We ran PBEsol on TiCo6Ge6 [P6/mmm] (-2% biaxial strain in the (11-20) plane) and found that its out-of-plane strain normal to (11-20) is 1.479 %.
When TaNSe [P2_1/c, monoclinic] is calculated with SevenNet-0 (machine-learned potential) (remark: doubtful: it relaxed to a cell whose proportions differ from the given one's by over 8%), the volume is 15 Å³/atom.
When NaTi2CP [P4mm, tetragonal] is calculated with HSE06, the theoretical bandgap is 0.0 eV.
When cubic SrTiO3 (+2% biaxial strain in the (001) plane) is calculated with PET-OMAD-S (machine-learned potential), the volume is 12 Å³/atom. When unstrained SrTiO3 (Pm-3m) is measured, the volume is 11.85 Å³/atom (diffraction).
When AuAgPb3 [C2] (-3% uniaxial strain along [001]) is calculated with PBEsol, the volume is 25 Å³/atom.
We ran PET-OMat-S (machine-learned potential) on kappa-Co3AlC [Pm-3m] and found that its volume is 10 Å³/atom.
When InGaO3 [C2/m] is calculated with PBEsol, the theoretical bandgap is 1.4 eV. In experiments on InGaO3 (C2/m), the band gap is 3.3 eV (β-Ga2O3 type, approximate).
We ran r2SCAN on MnFe2 intermetallic [P-3m1, trigonal] (remark: without LO-TO splitting) and found that its highest Γ-point phonon frequency is 296 cm⁻¹.